Simulation summary

We ran r²SCAN on a NaSbSe2(110) slab [C2/c] and found that its γ_surf is 0.20 J m⁻².
We ran r²SCAN on GdScRuB6 [Pbam] and found that its G is 209 GPa and its Young's modulus is 476 GPa.
We ran r²SCAN's bands fitted to HSE06's (with spin-orbit coupling) on AgCu2Sc3Se6 [P31m] (temperature: 900, bands: hse06, carriers: electrons, doping: 19) and found that its Eg used (HSE06+SOC) is 1.64 eV.
When Hf5Si3 [P63/mcm] is calculated with r²SCAN, the volume is 18.3 Å3/atom.
We ran Boltzmann equation in r²SCAN on HgTaO3 [P-4c2] and found that its off-diagonal fraction κOD/κL at 300 K (BTE, r2SCAN) is 38.10 % and its mean phonon Γ/ω (r2SCAN, 300 K) is 2.1 %.
We ran r²SCAN on ScTi2N3 [P-3m1] and found that its G is 196 GPa and its Young's modulus is 472 GPa.
When Bi2GeO5 [Cmc2_1] is calculated with PBEsol, the Fröhlich coupling constant for electrons is 1.92, the large electron polaron binding energy is 89.7 meV, the large-polaron mass m_pol (electrons) is 0.680 m₀, the Fröhlich polaron coupling constant αh of valence-band holes is 4.34, the hole Fröhlich polaron binding energy E_pol is 212.6 meV and the electronic dielectric constant used for the polaron calculation is 5.43.
When the (10-14) surface of NaSnCl3 [R3c] is calculated with r²SCAN, the γ_surf is 0.16 J m⁻².
When Lu2O3 [C2/m] is calculated with r²SCAN0, the ΔHf is -3.83 eV atom⁻¹. In experiments on Lu2O3 (Ia-3), the formation enthalpy is -1878 kJ/mol (298 K).
We ran anisotropic Eliashberg theory in r²SCAN on TcGe [P2_13] (spin-orbit: if heavy) and found that its anisotropic Eliashberg Tc with the r2SCAN functional (incl. SOC correction, if any) is 2.4 K.
We ran r²SCAN+rVV10 on Cs2PbGe [I41cd] and found that its volume is 42.4 Å3/atom.
When Ca2PtZn2P3 [P6_3/mmc] is calculated with r²SCAN, from the Fermi surface, the mean plasma frequency is 3.32 eV.
We ran r²SCAN+rVV10 on zincblende magnesium selenide and found that its B0 is 51 GPa. Measurements on MgSe (Fm-3m) find a bulk modulus of 62.8 GPa (powder, energy-dispersive X-ray diffraction under pressure).
We ran a fit to the RPA's screening (on r²SCAN's bands) on Cs2TeSeS [Cc] and found that its screening parameter is 1.14 Å⁻¹.
When Na2CaMg3Al2S8 [P1] is calculated with r²SCAN, the hydrostatic charge constant (dh) is 8.7 pC/N, the highest piezoelectric charge constant in shear is 45.7 pC/N and the maximum thickness-shear mode (TSM) coupling k² is 27.7 %.
We ran r²SCAN on K4Pr2TeSe2S4 [P2] (gap: HSE06, wavelength: 589, thickness: 500) (remark: 4f levels left out) and found that its calculated EP at the smallest direct gap is 0.00 eV.
We ran full matrix elements in PBEsol, on HSE06's bands on zincblende carborundum (carriers: holes) and found that its hole mobility μh (full matrix elements) is 180 cm²/Vs.
When LiScSb4O8 [P-4b2] is calculated with r²SCAN+rVV10, the ΔHf is -1.99 eV atom⁻¹.
We ran r²SCAN+rVV10 on PbHfS3 [Pnma] and found that its calculated density is 7.02 g/cc, its formation energy with respect to competing phases is 38 meV per atom and its energy of cohesion is 5.14 eV atom⁻¹. In experiments on it, the density is 6.84 g/cm³ (orthorhombic, X-ray density).
We ran HSE06+D3 on WMo2Se2S4 [Cmcm] and found that its calculated Eg is 1.16 eV.
When grumiplucite (Bi2HgS4) is calculated with r²SCAN+D4, the calculated density is 6.93 g/cc and the formation energy with respect to competing phases is -13 meV per atom. Experiment gives it a density of 7 g/cm³ (grumiplucite, calculated from X-ray cell).
When a Cu6AgZn6(110) slab [I4/mmm] is calculated with r²SCAN, the E_vac − EF is 4.76 eV.
When GaGe8As [R3m] (temperature: 300) is calculated with r²SCAN, the largest eigenvalue of κ_lat (r2SCAN, phonon BTE, T = 300 K) is 44.77 W/m-K, the isotopically pure average lattice thermal conductivity at 300 K (r2SCAN, BTE) is 46.59 W/m-K, the four-phonon contribution to the total scattering rate of heat-carrying phonons at 300 K (BTE, r2SCAN) is 8.3 %, the Λ at κ_cum/κL = 0.5 (r2SCAN phonon BTE, 300 K) is 216.4 nm, the lattice contribution to the thermal conductivity along a at 300 K (Boltzmann transport, r2SCAN functional) is 44.77 W/m-K and the b-axis lattice thermal conductivity at 300 K from the Boltzmann transport equation with r2SCAN is 44.77 W/m-K.
We ran Boltzmann equation in r²SCAN on CsIn(TeO3)BrCl [P21/c] (remark: relaxed again to an a axis 8% shorter than its try's) and found that its off-diagonal fraction κOD/κL at 300 K (BTE, r2SCAN) is 56.50 %, its highest-to-lowest directional ratio of lattice thermal conductivity κl at 300 K obtained by solving the BTE with r2SCAN force constants is 2.05, its 300 K lattice thermal conductivity (LTC) in the lowest-κ direction from r2SCAN Boltzmann transport calculations is 0.20 W/m-K, its r2SCAN BTE mode-averaged phonon linewidth normalized by frequency at 300 K is 7.18 % and its r²SCAN-calculated mean κph at 300 K is 0.33 W/m-K.
We ran r²SCAN+rVV10 on CuTe3 [Im-3m] and found that its G is 28 GPa and its Young's modulus is 74 GPa.
We ran r²SCAN on Zr2NiP2 [P63/mmc] and found that its ΔHf is -1.42 eV atom⁻¹.
When Li2VO3 [C2/m] is calculated with r²SCAN+U, Reuss's bound at 300 K, the Reuss-averaged bulk modulus at 300 K from r2SCAN with a Hubbard U correction is 103.9 GPa.
When YCrS3 [Pnma] is calculated with r²SCAN, the interband spacing to the next-higher band at the electron band edge is 0.56 eV, the closest approach in energy of the top valence band to the next lower band around the VBM is 0.04 eV, the mh* along the lightest direction is 0.34 m₀, the maximum eigenvalue of the hole effective-mass tensor is 2.27 m₀, the magnitude of the exchange splitting of the valence band edge is 0.00 eV and the splitting between the top two valence bands at the VBM is 0.31 eV.
When ordered InAs0.5P0.5 [P-4m2] is calculated with strained cells' stresses (r²SCAN+rVV10), the longitudinal modulus used as AMSET input is 107 GPa.
When TeO2 (tellurium(IV) oxide) [P3_221] is calculated with r²SCAN, the B0 is 38 GPa. In experiments on TeO2 (tetragonal, P41212), the bulk modulus is 44.92 GPa (293 K, adiabatic, Hill average from single-crystal constants, ultrasonic pulse).
When Cs5TlSc2(BO3)4 [P1] is calculated with DD-r²SCANH with spin-orbit coupling, the bandgap difference (lowest direct − fundamental, DD-r2SCANH) is 0.06 eV.
When Ti6Si2B [P-62m] is calculated with r²SCAN, the calculated Eg is 0.00 eV.